First-principles data

According to PET-OMAD-S (machine-learned potential), ZrTiPt2Si2 [No. 115] (-3% biaxial strain parallel to (001)) has a volume of 17.2 Å³ per atom.

In experiments on PdGe (Pnma), the volume is 15.75 Å³/atom (diffraction). At the DFT-r2SCAN level, MnP-type palladium monogermanide [No. 62] shows a volume of 16.1 Å³ per atom.

According to DFT-r2SCAN, Ti4CuAl3 [No. 123] has a volume of 15.5 Å³ per atom.

Experiment gives SrCu4As2 (R-3m) a volume of 17.08 Å³/atom (diffraction). At the PET-OMat-S (machine-learned potential) level, SrCu4As2 [No. 166] shows a volume of 17.2 Å³ per atom.

According to r2SCAN+rVV10, BaNiZn [P63/mmc] has a volume of 24.1 Å³ per atom.

According to HISS, Rb4Au4Se2TeS [No. 44] has a volume of 34.5 Å³ per atom.

Measurements on unstrained PbS (Fm-3m) find a volume of 26.06 Å³/atom (250 K, diffraction). According to DFT-r2SCAN, galena (PbS) [Fm-3m] (+0.5% uniaxial strain along [110]) has a volume of 26.7 Å³ per atom.

According to Stillinger-Weber (force field), HgZn4Te5 [R3m] has a volume of 29.4 Å³ per atom.

According to DFT-r2SCAN, niobium indium carbide (Nb2InC) [No. 160] has a volume of 15.8 Å³ per atom.

According to PET-OMat-S (machine-learned potential), ScInAl2N4 [No. 12] (pressurized to 6 GPa) has a volume of 10.0 Å³ per atom.

According to HSEsol+SOC, LaYGaGe [No. 5] has a volume of 24.7 Å³ per atom.

At the DFT-r2SCAN level, Pb3Zn2Se5 [C2/m] shows a volume of 28.2 Å³ per atom.

According to MACE-MPA-0 (machine-learned potential), LaLuNb2O8 [No. 82] has a volume of 13.3 Å³ per atom.

At the MACE-MPA-0 (machine-learned potential) level, Ni3Rh [No. 221] shows a volume of 11.9 Å³ per atom.

At the MACE-MPA-0 (machine-learned potential) level, CdCoSnSe4 [No. 82] (remark: not the ground state) shows a volume of 27.6 Å³ per atom.

At the r2SCAN+rVV10 level, Pb4SnTe5 [No. 166] (-3% biaxial strain parallel to (0001)) shows a volume of 32.7 Å³ per atom.

Experimentally, CoB (Pnma) has a volume of 7.86 Å³/atom (diffraction). According to BLYP, cobalt monoboride (CoB) [No. 62] has a volume of 8.1 Å³ per atom.

At the DFT-r2SCAN level, HfZrPb [P4/nmm] shows a volume of 23.5 Å³ per atom.

At the DFT-HSE06 level, In4AlN3Sb2 [No. 44] shows a volume of 20.9 Å³ per atom.

At the r2SCAN+SOC level, CuPtCd4 [No. 123] shows a volume of 20.8 Å³ per atom.

At the DFT-PBEsol level, Zn2Sn2As3Sb [No. 5] (-2.4% biaxial strain parallel to (001)) shows a volume of 25.7 Å³ per atom.

At the DFT-r2SCAN level, Sr2CaAl3 [No. 123] shows a volume of 29.0 Å³ per atom.

At the DFT (LDA) level, K2AgSbO4 [No. 82] (-1% biaxial strain parallel to (001)) shows a volume of 17.0 Å³ per atom.

According to PBEsol+D3, Mg3ZnO4 [Pm-3m] has a volume of 9.3 Å³ per atom.

According to PET-OMat-S (machine-learned potential), Ti8Fe2ZnCd [No. 139] (-0.75% uniaxial strain parallel to [001]) has a volume of 15.8 Å³ per atom.

At the DFT-r2SCAN level, RaTe3 [No. 113] shows a volume of 38.1 Å³ per atom.

According to SCAN+rVV10, RbGaGeBr6 [No. 149] has a volume of 34.2 Å³ per atom.

According to BLYP, ZrFeRhGa [No. 216] (+1.5% biaxial strain parallel to (001)) has a volume of 15.8 Å³ per atom.

Experiment gives TiAl2 (Cmmm) a volume of 16.09 Å³/atom (diffraction). According to DFT-HSE06, h-TiAl2 has a volume of 15.7 Å³ per atom.

At the HSEsol level, In3Al2P2Sb3 [No. 160] (-1.5% uniaxial strain parallel to [1-100]) shows a volume of 27.8 Å³ per atom.

According to DFT-PBEsol, Cd3ZnS4 [No. 215] has a volume of 23.3 Å³ per atom.

At the DFT-r2SCAN level, Cs2AuPbF6 [Fm-3m] shows a volume of 20.1 Å³ per atom.